tetragonal TaNbWMo in #99 by PBEsol -> V/N 16.4 Å³ per atom
KHO in P21/c by PBEsol -> V/N 13.2 Å³ per atom [measured: volume 14.04 Å³/atom (diffraction)]
tetragonal HfTiMn₂Cu₈Ga₄ in #139 by r²SCAN -> V/N 13.5 Å³ per atom
orthorhombic Y₇Pd₂Se₂ in #44 by r²SCAN -> V/N 25.7 Å³ per atom